HfZr5Ga3N3 [Cm, No. 8]; DFT-r2SCAN (remark: without LO-TO splitting); highest zone-center phonon: 526 cm⁻¹
hexagonal WSi2; DFT-r2SCAN (remark: without LO-TO splitting); highest zone-center phonon: 422 cm⁻¹; vs observed: WSi2 (I4/mmm): highest zone-centre phonon 450 cm⁻¹ (film, Raman scattering)
WPt3S8 [P-3m1, No. 164]; GFN1-xTB (tight binding) (remark: doubtful: it relaxed to a cell whose proportions differ from the given one's by over 8%; without LO-TO splitting); highest zone-center phonon: 327 cm⁻¹
Al4NAs2Sb [I-42m, No. 121], under 0.5 GPa; DFT-r2SCAN (remark: without LO-TO splitting); highest zone-center phonon: 587 cm⁻¹
NaBrCl2 [R-3m]; DFT (LDA) (remark: without LO-TO splitting); highest zone-center phonon: 277 cm⁻¹
TiVMo2N2 [Imm2, No. 44]; PET-OMAD-S (machine-learned potential) (remark: without LO-TO splitting); highest zone-center phonon: 667 cm⁻¹
CdSiF6 [Fm-3m]; SevenNet-0 (machine-learned potential) (remark: without LO-TO splitting); highest zone-center phonon: 674 cm⁻¹
Ta3Ru [P4/mmm, No. 123]; PET-OMat-S (machine-learned potential) (remark: without LO-TO splitting); highest zone-center phonon: 194 cm⁻¹
tetragonal KN3, uniaxial [100] strain of -2%; DFT-PBEsol (remark: without LO-TO splitting); highest zone-center phonon: 2102 cm⁻¹; vs observed: unstrained KN3 (I4/mcm): highest zone-centre phonon 2030 cm⁻¹ (powder, IR spectroscopy)
VMo2 [I4/mmm, No. 139]; BEEF-vdW (remark: without LO-TO splitting); highest zone-center phonon: 294 cm⁻¹
Na2ZnO2 [R-3m, No. 166], constrained to the Na2NiO2 lattice; DFT-r2SCAN (remark: without LO-TO splitting); highest zone-center phonon: 444 cm⁻¹
SrScCuTe3 [Cmcm, No. 63]; DFT-PBEsol (remark: without LO-TO splitting); highest zone-center phonon: 221 cm⁻¹